Task: estimate the DFT (PBEsol) result for tetragonal As3Hf2Si (space group P-4m2).
Answer: volume 17.6 Å³ per atom

Task: estimate the r²SCAN+rVV10 result for Nd2Te5 (space group Cmcm).
Answer: volume 31.1 Å³ per atom
When it is measured, the volume is 30.62 Å³/atom (diffraction).

Task: estimate the DFT (PBE) result for hexagonal Ni4RbSn5 (space group P-6m2).
Answer: volume 22.3 Å³ per atom

Q: What does DFT (PBE) give for rhombohedral Cs2Pb5Rh3 (space group R-3m)?
A: The volume is 40.1 Å³ per atom.

Q: What does r²SCAN+rVV10 give for orthorhombic BaLaRh2Si2 (space group Pmma)?
A: The volume is 22.2 Å³ per atom.

Task: estimate the DFT (PBE) result for tetragonal CaHf2LiSn2 (space group P-4m2).
Answer: volume 23.3 Å³ per atom

Task: estimate the r²SCAN+rVV10 result for Tl8Sm7InSe16 (space group C2/m).
Answer: volume 29.4 Å³ per atom

Q: What does r²SCAN+rVV10 give for orthorhombic Ge2La3Rh3Si (space group Pmmn) (no spin)?
A: The volume is 21.2 Å³ per atom.

Task: estimate the DFT (r2SCAN) result for orthorhombic HNb8P8S8 (space group Cmmm) (no spin).
Answer: volume 15.9 Å³ per atom

Task: estimate the DFT (r2SCAN) result for HgMo6S8 (space group R-3).
Answer: volume 18.7 Å³ per atom

Q: What does r²SCAN+rVV10 give for rhombohedral LiO6TaW (space group R3)?
A: The volume is 11.4 Å³ per atom.

Q: What does DFT (r2SCAN) give for rhombohedral B24UZr (space group R-3m)?
A: The volume is 7.9 Å³ per atom.

Task: estimate the DFT (r2SCAN) result for hexagonal CuGeSc (space group P-62m).
Answer: volume 16.1 Å³ per atom

Q: What does DFT (r2SCAN) give for La2BiO4Cl (space group P4/mmm)?
A: The volume is 19.2 Å³ per atom.

Q: What does DFT (PBE) give for BaSi (space group I41/amd)?
A: The volume is 32.1 Å³ per atom.
In the lab, BaSi (Cmcm) shows a volume of 30.97 Å³/atom (diffraction).

Task: estimate the DFT (r2SCAN) result for cubic FLaO (space group F-43m).
Answer: volume 15.8 Å³ per atom
In experiments on FLaO (R-3m), the volume is 15.96 Å³/atom (diffraction).

Q: What does DFT (PBE) give for monoclinic Ba3N10Ta5 (space group Cm)?
A: The volume is 15.4 Å³ per atom.

Task: estimate the DFT (r2SCAN) result for orthorhombic B2CsNbO6 (space group Pmn21).
Answer: volume 14.8 Å³ per atom
Measurements on B2CsNbO6 (Pmn21) find a volume of 14.58 Å³/atom (diffraction).

Q: What does DFT (r2SCAN) give for rutile VO2 (space group P42/mnm)?
A: The volume is 9.7 Å³ per atom.
Measurements on VO2 (P42/mnm) find a volume of 9.77 Å³/atom (diffraction).

Q: What does DFT (r2SCAN) give for orthorhombic LuPd (space group Pnma)?
A: The volume is 20.8 Å³ per atom.
In the lab, LuPd (Pm-3m) shows a volume of 19.91 Å³/atom (diffraction).

Task: estimate the DFT (r2SCAN) result for rhombohedral CIn2Nb2 (space group R-3m).
Answer: volume 17.8 Å³ per atom

Q: What does DFT (r2SCAN) give for trigonal Al2Si2Y (space group P-3m1)?
A: The volume is 20.0 Å³ per atom.
As measured, it has a volume of 20.06 Å³/atom (diffraction).

Task: estimate the DFT (PBE) result for tetragonal GeLaRu (space group P4/nmm).
Answer: volume 22.4 Å³ per atom

Task: estimate the DFT (r2SCAN) result for hexagonal LaMgSi (space group P63/mmc).
Answer: volume 25.2 Å³ per atom